Within r2SCAN meta-GGA, Fe4N in P-4m2 is found to have a mean atomic volume of 11.1 Å3/atom. When Fe4N (P-43m) is measured, the volume is 10.89 Å³/atom (diffraction). Ni2AlZr2N5 in P3m1 was studied in r2SCAN meta-GGA, where its D_calc equals 5.04 g/cm³, its energy relative to the most stable decomposition products equals 306 meV per atom and its E_coh per atom equals 5.69 eV atom⁻¹. Within r2SCAN+rVV10, MgAuInSe2 in P21/m is found to have a formation enthalpy of -0.81 eV atom⁻¹. Ca3RuCu2 in I41/amd was studied in r2SCAN meta-GGA, where its formation enthalpy equals 0.16 eV atom⁻¹. Ag5AlS4 in P21 was studied in r2SCAN+rVV10, where its mean atomic volume equals 20.5 Å3/atom. Within r2SCAN meta-GGA, the (102) face of (ClF6)(BF4) in P4/n is found to have a γ_surf of 0.16 J m-2. Within r2SCAN meta-GGA, Ca2B6O11 in P4bm is found to have a formation enthalpy of -2.71 eV atom⁻¹. As measured, Ca2B6O11 (phase not stated) has a formation enthalpy of -1290 kcal/mol (single crystal, 298 K). Mn2CoZn in P4/mmm was studied in r2SCAN meta-GGA, where its maximum local moment m_max equals 3.58 Bohr magnetons, its μ0M equals 1.94 T, its magnitude of the spin polarisation of the Fermi-level density of states equals 28 % and its magnetic energy difference ΔE = E_other − EFM (lowest-energy other order) equals 42 meV per magnetic atom. Ag2TiSnO6 in P2/m was studied in r2SCAN+rVV10, where its D_calc equals 6.59 g/cm³, its energy relative to the most stable decomposition products equals 45 meV per atom and its E_coh per atom equals 4.81 eV atom⁻¹. Within HSE06 hybrid DFT, Gd2HfO5 in Cmcm is found to have a calculated min. direct gap of 5.59 eV. B2S3 in I213 was studied in r2SCAN meta-GGA, where its mean atomic volume equals 66.8 Å3/atom. When B2S3 (P21/c) is measured, the volume is 20.04 Å³/atom (diffraction). AgSnBr3 in R3c was studied in r2SCAN+rVV10, where its D_calc equals 4.98 g/cm³, its energy relative to the most stable decomposition products equals 39 meV per atom and its E_coh per atom equals 2.85 eV atom⁻¹. Within r2SCAN+rVV10, CuSc2Te2F4 in P21/c is found to have a net magnetization of 0.00 μB/atom. Within r2SCAN meta-GGA, the (11-22) surface of WFe2 in P63/mmc is found to have a work function Φ of 4.42 eV. Co8Ni6Pd3Cu11 in P4/mmm was studied in r2SCAN meta-GGA (remark: the magnetic order is undecided), where its maximum local moment m_max equals 2.00 Bohr magnetons, its μ0M equals 0.68 T, its magnitude of the spin polarisation of the Fermi-level density of states equals 50 % and its magnetic energy difference ΔE = E_other − EFM (lowest-energy other order) equals 0.0 meV per magnetic atom. Co2Hf2NbN5 in R-3m was studied in r2SCAN meta-GGA, where its maximum local moment m_max equals 1.93 Bohr magnetons, its μ0M equals 0.00 T, its magnitude of the spin polarisation of the Fermi-level density of states equals 0.00 % and its magnetic energy difference ΔE = E_other − EFM (lowest-energy other order) equals -268 meV per magnetic atom. Within r2SCAN meta-GGA, Mg7Zn2Fe21O39N in P1 is found to have a K0 of 176 GPa. LiGeTe2 in P2/m was studied in r2SCAN+rVV10, where its D_calc equals 4.98 g/cm³, its energy relative to the most stable decomposition products equals 22 meV per atom and its E_coh per atom equals 3.13 eV atom⁻¹. In the lab, LiGeTe2 (triclinic) shows a density of 4.9 g/cm³ (X-ray density). Within r2SCAN meta-GGA, Fe2Pt5Al in Cmmm is found to have a formation enthalpy of -0.53 eV atom⁻¹. Within r2SCAN+rVV10, MoNi3P5 in Pmn21 is found to have a D_calc of 5.99 g/cm³, an E_coh per atom of 4.75 eV atom⁻¹ and a D(EF) of 0.403 per eV per atom. InTe2 in Cc was studied in r2SCAN+rVV10, where its mean atomic volume equals 34.6 Å3/atom. ScNiC2 in Amm2 was studied in r2SCAN meta-GGA, where its formation enthalpy equals -0.39 eV atom⁻¹. CaScIr2 in Cmcm was studied in a learned potential, on a structure that the potential relaxed and DFT didn't, where its mean atomic volume of the structure optimised with a machine-learned potential and not with DFT equals 18.58 Å3/atom, its MLIP formation energy (MLIP-relaxed structure, no DFT relaxation) equals -0.419 eV atom⁻¹ and its ΔE_MLIP vs. competing phases (MLIP-relaxed, not DFT-relaxed) equals 292 meV per atom. Within r2SCAN+DMFT at 600 K with a fixed double counting, paramagnetic, LiCo2Ga in I4/mmm (double counting: fixed, bands: r2scan, kelvin: 600) is found to have an Eg (DMFT, paramagnetic) of 0.0 eV. MnFeCo in I4mm was studied in r2SCAN meta-GGA, where its calculated electronic band gap equals 0.00 eV. Within r2SCAN meta-GGA, CuScO in R3 is found to have a mean atomic volume of 13.1 Å3/atom. Within r2SCAN meta-GGA, MoSiO5 in P4/n is found to have a calculated electronic band gap of 2.64 eV. Within r2SCAN meta-GGA, SnSi3 in P21/c is found to have a formation enthalpy of 0.07 eV atom⁻¹. Ca2In2O5 in Cmcm (non-spin-polarized) was studied in r2SCAN meta-GGA, where its calculated electronic band gap equals 2.89 eV. Within r2SCAN meta-GGA, the (11-20) face of TaN in P-62m is found to have a γ_surf of 2.90 J m-2. Within r2SCAN meta-GGA, KSr3RuO6 in R-3c is found to have a formation enthalpy of -2.35 eV atom⁻¹. The (0001) face of CuSnCl3 in R-3c was studied in r2SCAN+rVV10 (remark: may be polar), where its γ_surf equals 0.29 J m-2.